crystal & symmetry & system & method & remark & result & experiment \\
\hline
YbBe2P2 & P-3m1 & - & r2SCAN+rVV10 & - & V/N 15.3 Å3/atom & - \\
PbPt2GaAl3O11 & P6_3mc & (0001)-oriented surface & r2SCAN & may be polar & surface energy 1.08 J/m^2 & - \\
clinopyroxene zinc metasilicate & - & - & PBE0 & - & E_g^PBE0 6.28 eV & - \\
LaBi3Te6 & C2/m & (010)-oriented surface & r2SCAN & - & surface energy 0.20 J/m^2 & - \\
cubic inverse perovskite Ca3GeO & - & temperature: 300, bands: hse06, doping: 20 & Boltzmann transport with scattering in proportion to the density of states (r2SCAN's bands fitted to HSE06's, with spin-orbit coupling) & - & n-type Seebeck coefficient S (n = 10²⁰ cm⁻³, T = 300 K, scattering rate ∝ DOS) -14 uV/K; p-type Seebeck coefficient S (10²⁰ cm⁻³, 300 K, DOS-proportional scattering) 19 uV/K & - \\
UAu2Sn & I4/mmm & - & r2SCAN & - & mass per unit volume 14.03 g/cm^3; signed distance to the hull of all other phases (positive above) -58 meV atom⁻¹; cohesive energy 4.33 eV atom⁻¹; electronic density of states at the Fermi level N(E_F) 0.42 per eV per atom & - \\
AcTaO4 & P2_1/c & - & r2SCAN & - & V/N 15.6 Å3/atom & - \\
Cu2TiO4 & Imma & - & r2SCAN+U & - & ΔH_f -1.77 eV atom⁻¹ & - \\
GaVO4 & I-4 & - & r2SCAN & - & mass per unit volume 2.64 g/cm^3; signed distance to the hull of all other phases (positive above) 40 meV atom⁻¹; cohesive energy 5.41 eV atom⁻¹ & - \\
PbZnTe2 & R3m & - & HSE06 & - & calculated min. direct gap 1.51 eV; mass per unit volume 6.58 g/cm^3; signed distance to the hull of all other phases (positive above) 78 meV atom⁻¹ & - \\
SnS2 & I-42d & - & HSE06+D3 & - & calculated min. direct gap 2.79 eV; mass per unit volume 3.93 g/cm^3; signed distance to the hull of all other phases (positive above) 115 meV atom⁻¹ & SnS2 (P-3m1): smallest direct gap = 2.88 eV (optical measurement); SnS2 (α): density = 4.5 g/cm³ \\
Sc4As2Se3 & Immm & - & HSE06 & - & calculated min. direct gap 0.82 eV & - \\
Pb4MgSe5 & I4/m & - & r2SCAN+rVV10 & - & magnetic moment 0.00 μB per atom & - \\
WTe5 & Cmcm & (023)-oriented surface & r2SCAN+rVV10 & - & surface energy 0.19 J/m^2 & - \\
LiBi2 & I4/mmm & - & optB86b-vdW & - & magnetic moment 0.00 μB per atom & - \\
CoNiPt & P3112 & (2-1-11) surface & r2SCAN & - & surface energy 1.91 J/m^2 & - \\